Computed values

Q: What does r2SCAN give for Y₃GeO₇ [C222₁, No. 20] (remark: without LO-TO splitting)?
A: The highest zone-center phonon is 720 cm-1.

Q: What does r2SCAN give for Hf₆PtAl₂ [P-62m, No. 189] (remark: has imaginary modes; without LO-TO splitting)?
A: The highest zone-center phonon is 318 cm-1.

Task: estimate the r²SCAN+rVV10 result for Rb₂Ba₃Cu₂Sb₂S₁₀ [C2/m, No. 12] (remark: without LO-TO splitting).
Answer: highest zone-center phonon 419 cm-1

Task: estimate the r²SCAN+U result for SrFe3(PO4)3 [Imma] (remark: without LO-TO splitting).
Answer: highest zone-center phonon 1099 cm-1

Task: estimate the r2SCAN result for RbSnIO₆ [P6₃22, No. 182] (remark: without LO-TO splitting).
Answer: highest zone-center phonon 702 cm-1

Q: What does r2SCAN give for LiAlSi2O6 [C2/c] (remark: without LO-TO splitting)?
A: The highest zone-center phonon is 1108 cm-1.

Q: What does r²SCAN+U give for CoFeF₄ [P2₁/c, No. 14] (remark: without LO-TO splitting)?
A: The highest zone-center phonon is 511 cm-1.

Q: What does r2SCAN give for Ba₂GaNbO₆ [Fm-3m, No. 225] (remark: without LO-TO splitting)?
A: The highest zone-center phonon is 769 cm-1.

Q: What does r²SCAN+U give for NiPd2F9 [P321] (remark: has imaginary modes; without LO-TO splitting)?
A: The highest zone-center phonon is 602 cm-1.

Task: estimate the r²SCAN+U+rVV10 result for V₂OF₇ [Cm, No. 8] (remark: without LO-TO splitting).
Answer: highest zone-center phonon 1097 cm-1

Task: estimate the r²SCAN+U result for Al₄V₂O₉ [P-3c1, No. 165] (remark: without LO-TO splitting).
Answer: highest zone-center phonon 813 cm-1

As measured, Li3VO4 (Pmn21) has a highest zone-centre phonon of 884 cm⁻¹ (powder, infrared absorption).
Task: estimate the r2SCAN result for Li3VO4 [Pnma] (remark: without LO-TO splitting).
Answer: highest zone-center phonon 946 cm-1